compound & symmetry & case & measured & theory & remark & result \\
\hline
In3P2Sb & I-4m2 & - & - & PBEsol+D3(BJ) & doubtful: it includes the strain energy of another functional's geometry & formation energy -0.06 eV/atom \\
ZrTiAu & I4mm & - & - & MS2 & - & density of states within about 0.2 eV of the Fermi level 0.473 states/eV per atom; mean Fermi velocity 3.679 10⁵ m/s \\
Mo2GaC MAX phase & P63/mmc & - & - & AM05 & - & density of states within about 0.2 eV of the Fermi level 0.545 states/eV per atom \\
GaAlN$_2$ & P4/nmm & +4.5% shear deformation between [110] and [001] & - & r2SCAN & without LO-TO splitting & highest zone-center phonon frequency 753 cm-1 \\
ZrSn$_2$C$_3$ & Imm2 & - & - & r2SCAN & - & mean electron effective mass 0.33 m_e \\
SiO$_2$ & P2$_1$ & - & SiO2 (P3221): volume 12.54 Å³/atom (diffraction) & BKS (force field) & - & volume 14.8 Å³/atom \\
TiGe$_2$ & I4/mmm & same cell size and shape as MoGe$_2$ & - & HSEsol & - & lowest optical phonon at the zone centre (negative if imaginary) 156.0 cm⁻¹ \\
LaRuIrB$_2$ & I$\bar{4}$m2 & same cell size and shape as LaRuCoB$_2$ & - & PBEsol & - & resistivity from phonons at 300 K (in the basal plane) 20.78 μΩ cm; resistivity from phonons at 300 K (along c) 24.73 μΩ cm; electron-phonon coupling constant λ 0.479; electrons' mean free path at 300 K 6.218 nm \\
zinc-blende CdS & - & under uniaxial strain of +2.4% in the [111] direction, other dimensions fixed & unstrained CdS (P63mc): static permittivity 8.9 (300 K) & PBEsol & doubtful & static dielectric constant 10.3 \\
marcasite FeS2 & Pnnm & +1.5% biaxial strain in the (001) plane & unstrained FeS2 (Pa-3): thermal conductivity 47.8 W/(m K) (single crystal, 295 K) & PET-OMat-S (machine-learned potential) & - & mean lattice thermal conductivity at 300 K 46.93 W/(m K); mean lattice thermal conductivity at 300 K with a single isotope of each element 50.45 W/(m K) \\
Mg2PtCu & P4/mmm & - & - & PBEsol & - & formation energy -0.45 eV/atom \\
Ge4Sn & R3m & - & - & HSE06 & - & density of states within about 0.2 eV of the Fermi level 0.021 states/eV per atom \\
CsPbBr$_3$ & R$\bar{3}$c & +1.5% (0001) biaxial strain & - & MACE-MPA-0+D3(BJ) (machine-learned potential) & - & lowest optical phonon at the zone centre (negative if imaginary) 12.75 cm⁻¹ \\
BaCu$_2$O$_2$ & I4$_1$/amd & - & - & r2SCAN & - & formation energy -1.50 eV/atom \\
In2Al2PAs3 & P-4m2 & - & - & PBEsol & - & lowest optical phonon at the zone centre (negative if imaginary) 54.90 cm⁻¹ \\
MgGa$_2$HfO$_6$ & R3 & +2.4% [11$\bar{2}$0] uniaxial strain & - & PBEsol & without LO-TO splitting & highest zone-center phonon frequency 663 cm-1 \\
NbWSnP & Imm2 & - & - & PBEsol & - & computed band gap 0.00 eV \\
Cd2SnO4 & Pbam & +2.25% uniaxial strain along [001] & - & evGW@r²SCAN & - & computed band gap 1.91 eV \\
ScGaY$_2$N$_4$ & Cmmm & - & - & PBEsol & - & bulk modulus 174 GPa \\
InSbS$_3$ & Cmc2$_1$ & - & - & r²SCAN+D3(BJ) & - & lowest optical phonon at the zone centre (negative if imaginary) 30.15 cm⁻¹ \\
GaSiTe3 & C2/m & - & - & r²SCAN+rVV10 & - & formation energy -0.18 eV/atom \\
AgMgRhH$_6$ & F$\bar{4}$3m & same cell size and shape as NaMgRhH$_6$ & - & PBEsol & - & static dielectric constant 20.0 \\
Au$_2$SnTe$_3$ & Cmc2$_1$ & - & - & rVV10 & doubtful: the cells may differ in a second way, such as a distortion that only some of them made, so their differences needn't come from the stated change; without LO-TO splitting & highest zone-center phonon frequency 162 cm-1 \\
ZrPd2Mg & P63/mmc & - & - & GAM & - & density of states within about 0.2 eV of the Fermi level 0.729 states/eV per atom \\
MgCd$_4$Se$_5$ & R3m & +1.2% (0001) biaxial strain & - & PET-OMAD-S (machine-learned potential) & - & volume 28.1 Å³/atom \\
Ti$_4$W & R$\bar{3}$m & - & - & optB88-vdW & - & density of states within about 0.2 eV of the Fermi level 1.310 states/eV per atom \\
Ca2Rh3Pd & R-3m & on the lattice of Ca2Rh3Ni & - & r²SCAN+rVV10 & - & density of states within about 0.2 eV of the Fermi level 0.655 states/eV per atom \\
SrZn$_2$AlGe & Fmm2 & - & - & r2SCAN & - & computed band gap 0.00 eV \\
Li2IrGa & F-43m & - & - & r2SCAN & - & electron-phonon coupling constant λ 0.287; electrons' mean free path at 300 K 15.57 nm \\
Au$_3$Zn & P$\bar{6}$m2 & - & - & PBEsol & - & formation energy -0.09 eV/atom \\
V$_4$Ir & C2/m & - & - & PBEsol & without LO-TO splitting & highest zone-center phonon frequency 313 cm-1 \\
Ta3W2Ru & P4/mmm & - & - & PBEsol & - & volume 16.2 Å³/atom \\